Computed values

[r²SCAN] KNaSe (#129): average volume per atom = 29 Å^3/atom; vs measured: KNaSe (Pnma): volume = 28.00 Å³/atom (diffraction)
[PET-OMat-S (machine-learned potential)] VMo2 (P21/m): average volume per atom = 15 Å^3/atom
[r2SCAN+D3(BJ)-ATM] C5H5ClIP (#11): average volume per atom = 16 Å^3/atom
[AM05] MgLi2SiTe4 (I-42m): average volume per atom = 30 Å^3/atom
[r2SCAN+D3(BJ)] C4H12F4O2Se2Sn2 (#2): average volume per atom = 12 Å^3/atom
[SevenNet-l3i5 (machine-learned potential)] PrCoC2 (#9): average volume per atom = 13 Å^3/atom
[PET-OMat-S (machine-learned potential)] La3Cu3Sb4 (#220), (110)-plane biaxial strain: -1.5%: average volume per atom = 24 Å^3/atom
[GGA-PBEsol] MnAl2 (#123): average volume per atom = 16 Å^3/atom
[r²SCAN] ordered In0.5Al0.5BP2 (#121): average volume per atom = 17 Å^3/atom
[r²SCAN] Cd2HgSe3 (I4/mmm): average volume per atom = 23 Å^3/atom
[LDA] CrTi2Te4 (#12), parallel spins: average volume per atom = 22 Å^3/atom
[GGA-PBEsol] SmAu2Ge2 (#139): average volume per atom = 20 Å^3/atom
[r²SCAN] FrRb2Ag3Sb2 (R-3m): average volume per atom = 35 Å^3/atom
[LDA] HfTa (Pm-3m), -2.25% biaxial strain in the (001) plane: average volume per atom = 19 Å^3/atom
[SevenNet-0 (machine-learned potential)] Sr3ZnBi2O9 (#164): average volume per atom = 15 Å^3/atom
[BKS (force field)] SiO2 (#5): average volume per atom = 18 Å^3/atom; vs measured: SiO2 (P3221): volume = 13.03 Å³/atom (diffraction)